Calculated properties

With HSE06, we obtain for Zr6RuRh (I4/mmm) an elastic constant C33 of 174.9 GPa, an elastic constant C44 of 69.31 GPa, a Poisson's ratio from the Hill-averaged bulk and shear moduli of 0.299, a longitudinal sound velocity v_l (polycrystalline) of 5.135 km/s, an aggregate shear-wave velocity V_S of 2.749 km/s and a Θ_D (elastic) of 336.4 K.
With r²SCAN, we obtain for CdCo₂In₂MgNi₂ (P4̄m2) (at 4 GPa) a density of electronic states g(E) within roughly 0.2 eV on either side of the Fermi level of 0.492 states/eV per atom, a spin polarisation of the electronic states near the Fermi level of -23.58 % and a maximum spin magnetic moment on a single atom of 1.478 μ_B.
Calculations on MgCuSTe (P4/mmm) (at 4.5 GPa) with MS-B86bl yield an index of refraction n for 589 nm light of 1.457, an imaginary part of the refractive index at 589 nm of 0.931, an index of refraction n for 193 nm light of 2.178 and an imaginary part of the refractive index at 193 nm of 1.847.
With mTASK, we obtain for C₆N₆Na₂Pt (P3̄1m) (+1.5% biaxial strain in the (0001) plane) (remark: doubtful) a harmonic mean of the directional hole effective masses of 4.470 m0.
Calculations on Al₈Ni₃Rh₃Ru₂ (P4/mmm) (+0.5% biaxial strain in the (001) plane) with r²SCAN yield an out-of-plane strain normal to (001) of -0.405 %.
Calculations on Sr2YBiO2Te3 (Cm) (+2.4% biaxial strain in the (001) plane) with r²SCAN yield an electron effective mass m* of 0.74 m0.
Calculations on Pb6Sn4Se4TeS5 (Pm) with r²SCAN (remark: doubtful) yield a harmonic mean of the directional hole effective masses of 0.248 m0.
With optB88-vdW+SOC, we obtain for Fe₅Nb₄Sc (P4/mmm) a magnetic moment per atom of 0.3 μB/atom.
With optB88-vdW, we obtain for MoPt₄Si₆W (Pm) (-2% biaxial strain in the (001) plane) a density of electronic states g(E) within roughly 0.4 eV on either side of the Fermi level of 0.222 states/eV per atom.
With LDA, we obtain for Fe₂S₆Te (P4₂/mnm) a magnetic moment per atom of 0.5 μB/atom.
Calculations on Lu₂O₃ (R3̄c) with PET-MAD-S 1.6 (machine-learned potential) yield an average volume per atom of 14 Å³ per atom. As measured, Lu2O3 (I213) has a volume of 13.94 Å³/atom (diffraction).
Calculations on Co₂Ta (Fd3̄m) (at 12 GPa) with HISS yield a calculated energy gap of 0.0 eV.